Crystal, Symmetry, System, Method, Remark, Result, measured
Fe2Ni9Si, P4/mmm, -, DFT (PBEsol), without LO-TO splitting, highest zone-center phonon 317 cm-1, -
ZnSiP2, Pna2_1, "ε_[100] = +0.75%, uniaxial", DFT (PBEsol), -, computed smallest direct gap 1.450 eV, "unstrained ZnSiP2 (I-42d): smallest direct gap 3.03 eV (80 K, thermoreflection)"
Sc2Pt3Pd3, Pmmm, -, SevenNet-l3i5 (machine-learned potential), -, formation energy -1.0 eV/atom, -
Mn2C, Pnnm, "ε_[010] = -0.8%, uniaxial", DFT (PBEsol), -, longest distance from C to its first shell of neighbours 1.924 Å; mean transverse strain 0.240 %, -
Ga2Se2Te, I4_1md, -, DFT (r2SCAN), -, electron effective mass 0.40 m_e, -
BaCd3O4, Cmmm, -, DFT (r2SCAN), -, density 6.208 g/cm³; mean distance to the nearest neighbour 2.295 Å; lattice constant a 6.245 Å; lattice constant b 12.49 Å; lattice constant c 3.693 Å; mean distance from the Cd site to its 4 nearest neighbours 2.223 Å, -
MgBeZn2Se4, I-42m, -, DFT (PBEsol), -, volume 22 Å³/atom, -
Ti2NbNi3Cu3Al3, Imm2, at 5 GPa, DFT (PBEsol), -, density of states within about 0.4 eV of the Fermi level 0.374 states/eV per atom, -
La2PbI2, R-3m, (001) in-plane biaxial strain of -1%, r2SCAN+D3(BJ), -, computed smallest direct gap 0.590 eV, -
Mg3Hg3Se4Te2, P3m1, at 1 GPa, DFT (r2SCAN), -, change in volume -2.096 %, -
La2CdZnBi2O2, P-4m2, -, BEEF-vdW, -, volume 24 Å³/atom, -
MnFe14Co, Cmmm, "ε_[100] = +0.5%, uniaxial", MEAM (force field), -, volume 12 Å³/atom, -
ScAgSi2, P4/nmm, -, DFT (r2SCAN), -, formation energy -0.2 eV/atom, -
Cs2TlAlCl6, Fm-3m, +0.75% biaxial strain in the (111) plane, GLLB-SC, doubtful, electron effective mass 0.51 m_e, -
Sc5PSe4, I4/m, -, vdW-DF-cx, -, computed band gap 0.0 eV, -
NiCuAl2, Cmme, on the lattice of IrCuAl2, hybrid DFT (HSE06), -, computed band gap 0.0 eV, -
MgMn3Se2Te2, P3m1, -, PET-OMat-S (machine-learned potential), -, shear modulus (Hill average) 12.38 GPa; Young's modulus (Hill average) 33.83 GPa; elastic constant C11 60.23 GPa; elastic constant C12 35.29 GPa; elastic constant C13 31.58 GPa; elastic constant C33 61.46 GPa, -
Ca3NiMnO6, R-3c, "ε_biax = -3.6% in the (11-20) plane, all other strains zero", DFT (PBEsol), not the ground state, "largest spin moment on one atom 2.514 μB; median energy of the optical transitions 5.922 eV; energy relative to the unstrained cell 34.34 meV/atom; mean in-plane stress, positive in tension -14.39 GPa", "unstrained Ca3NiMnO6 (R-3c): ordered moment 2.2 μB (for Mn, neutron powder diffraction)"
Nb3Mo5, P4/mmm, -, LDA+SOC, -, formation energy -0.1 eV/atom, -
MgPb3Se2Te2, R3m, -, DFT (PBEsol), -, computed smallest direct gap 0.524 eV, -
B-Ta2O5, C2/c, +1% biaxial strain in the (100) plane, DFT (r2SCAN), doubtful, electron effective mass 1.85 m_e, -
CuH, P6_3mc, (0001) in-plane biaxial strain of +2.4%, SevenNet-l3i5+D3(BJ) (machine-learned potential), -, volume 8 Å³/atom, unstrained CuH (P63mc): volume 8.36 Å³/atom (diffraction)
Al3GaO4, C2, (001) in-plane biaxial strain of +2%, hybrid DFT (HSE06), -, "computed smallest direct gap 3.790 eV; median energy of the optical transitions 8.179 eV; energy relative to the unstrained cell 9.501 meV/atom; mean in-plane stress, positive in tension 5.884 GPa", -
Hf2Sn3Te10, P-3m1, (0001) in-plane biaxial strain of -1%, r2SCAN+D3(BJ), -, strain normal to the (0001) plane 0.703 %, -